{"compound": "B2NaNiRu", "space_group": "F222", "method": "PBE", "mean atomic volume [Å³ per atom]": 13.4}
{"compound": "F14Fe5", "space_group": "Cmmm", "method": "r²SCAN+U", "mean atomic volume [Å³ per atom]": 15.6}
{"compound": "BrF2Tl3", "space_group": "P21/m", "method": "HSEsol", "mean atomic volume [Å³ per atom]": 26.7}
{"compound": "AgBaO4V", "space_group": "P-3m1", "method": "r²SCAN+U", "mean atomic volume [Å³ per atom]": 15.8}
{"compound": "Cs3F6La", "space_group": "Fm-3m", "method": "PBE", "mean atomic volume [Å³ per atom]": 27.8}
{"compound": "RbTeTl", "space_group": "F-43m", "method": "r²SCAN+rVV10", "mean atomic volume [Å³ per atom]": 45.4}
{"compound": "AlBrCl4Sb2Te2", "space_group": "C2/c", "measured": "volume 28.50 Å³/atom (100 K, diffraction)", "method": "r²SCAN+rVV10", "mean atomic volume [Å³ per atom]": 28.9}
{"compound": "CsZr2Cl9", "space_group": "R3m", "method": "r²SCAN+rVV10", "mean atomic volume [Å³ per atom]": 34.3}